Calculated properties

Sr2ZrPdO6 (Fm-3m, no. 225) by OFR2 => theoretical minimum direct band gap 1.464 eV
MnCo2Pd (P3m1, no. 156) by PBEsol+SOC => magnetization M 1.78 μB/atom
Sr2Ca2SiGe (Imma, no. 74), +1.5% (001) biaxial strain by GLLB-SC => reciprocal of the direction-averaged inverse hole effective mass 0.665 mₑ
WCo3 (Pm-3n, no. 223), ↑↓↑↓ spin stacking of (111) planes by PBEsol => ρ_calc 13.14 g/cm³, average distance from each atom to its closest neighbor 2.362 Å
TiRh2Al5 (Cm, no. 8) by TM (remark: doubtful: it includes the strain energy of another functional's geometry) => heat of formation -0.51 eV per atom
Tl2MnF6 (P-3m1, no. 164) by r2SCAN => magnetization M 0.33 μB/atom
NaAlSiO4 (C2) by PBEsol => average volume per atom 13.5 Å³ per atom [observed: NaAlSiO4 (P32): volume 13.44 Å³/atom (300 K, diffraction)]
Sr2SnS3 (C2/c) by r2SCAN => average volume per atom 27.0 Å³ per atom
PbSnCdSe3 (P21/m) by PBE0 => theoretical minimum direct band gap 1.916 eV
Mn5PtNi2 (I4/mmm, no. 139) by PET-OMat-S (machine-learned potential) => incompressibility 166 GPa
Ti6Ga2O (Fm-3m) by r2SCAN (remark: doubtful: the gap is so narrow that the bands may be crossed or inverted) => theoretical minimum direct band gap 0.210 eV
RhPtCuAl6 (P4mm) by LDA => electronic density of states near the Fermi level (within about 0.2 eV) 0.437 states/eV per atom
Heusler Co2FeSi by MACE-MPA-0 (machine-learned potential) => average volume per atom 11.1 Å³ per atom
Sc2NAs (R-3m, no. 166) by HSE06 => theoretical band gap E_g 0.00 eV
MgCuP (P4/nmm) by BEEF-vdW (remark: doubtful: the gap is so narrow that the bands may be inverted) => reciprocal of the direction-averaged inverse hole effective mass 0.127 mₑ
Fe7Si (I4/mmm, no. 139) by BEEF-vdW => electronic density of states near the Fermi level (within about 0.2 eV) 0.854 states/eV per atom, spin polarisation of the electronic states near the Fermi level -31.49 %, largest local spin magnetic moment μ_spin 2.465 μ_B